DFT results

| compound | space group | case | method | remark | result | measured |
|---|---|---|---|---|---|---|
| ZnS | P6222 | - | rVV10 | - | theoretical density 4.366 g/cm3; mean nearest-neighbour (NN) spacing 2.408 angstrom; lattice parameter along the a axis 3.820 angstrom; unit cell dimension c 8.796 angstrom; average nearest-neighbor distance at the 2-coordinate Zn site 2.408 angstrom | ZnS (phase not stated): density = 4 g/cm³ (powder, typical pigment grade) |
| Ti2NiAg | P4/mmm | - | GGA-PBEsol | - | electronic DOS in a window of about ±0.2 eV centered on the Fermi energy 1.218 states/eV per atom; mean Fermi velocity ⟨vF⟩ 2.886 10⁵ m/s; G_Hill 48.19 GPa; modulus of elasticity (Hill average) 129.8 GPa; C11 193.7 GPa; C12 103.5 GPa | - |
| α-Pd3Nb | - | -0.5% equibiaxial strain in (110) | r2SCAN-L | - | mean atomic volume 15.5 Å^3/atom | unstrained Pd3Nb (I4/mmm): volume = 14.90 Å³/atom (diffraction) |
| Pd3FeAg2 | P4/mmm | - | HSE12 | doubtful: it relaxed to a cell whose proportions differ from the given one's by over 8% | electronic DOS in a window of about ±0.4 eV centered on the Fermi energy 0.265 states/eV per atom; DOS spin polarization near EF -24.82 %; largest single-site spin moment (m_max) 3.817 μ_B | - |
| Al2S2Se | Cc | - | GGA-PBEsol | - | formation enthalpy -0.97 eV per atom | - |
| ZnSiN2 | R-3m | - | PET-OMAD-S+D3(BJ) (machine-learned potential) | - | formation enthalpy -0.64 eV per atom | - |
| HfTi2Rh2NiAl3 | Amm2 | - | MACE-MPA-0 (machine-learned potential) | - | mean atomic volume 15.4 Å^3/atom | - |
| SnIn2MgAs4 | I-42m | +1.5% equibiaxial strain in (001) | CHGNet 0.3.0 (machine-learned potential) | without LO-TO splitting | highest Γ-point phonon frequency 206 cm-1 | - |
| AlCuMg | P-62m | - | PET-OMat-S (machine-learned potential) | - | formation enthalpy -0.15 eV per atom | - |
| PtHfS2 | R-3m | - | HSE06 | - | mean atomic volume 20.6 Å^3/atom | - |
| 4H-SiC | - | external pressure of 2.5 GPa | r2SCAN0 | - | theoretical minimum vertical band gap 5.417 eV | SiC (cubic, F-43m) at ambient pressure: smallest direct gap = 6.0 eV (300 K) |
| TiWS2Te2 | P-6m2 | - | GGA-PBEsol | - | magnetization M 0.03 μB per atom | - |
| Ga2In2SSe3 | R3m | - | HSE06+D3(BJ) | - | theoretical minimum vertical band gap 1.318 eV; harmonic average of the effective mass of holes over crystal directions 0.312 m_0 | - |
| Ba3P2O8 | R-3m | shear strain of +4.5% between the [1-100] and [11-20] directions | SevenNet-l3i5+D3(BJ) (machine-learned potential) | - | elastic strain energy 2.903 meV atom⁻¹; shearing stress 1.394 GPa | - |
| Ge3H12GaN | R3m | - | rVV10 | - | theoretical minimum vertical band gap 4.056 eV | - |
| BeCd2SSe2 | P3m1 | - | PET-MAD-S 1.6 (machine-learned potential) | - | formation enthalpy -0.53 eV per atom | - |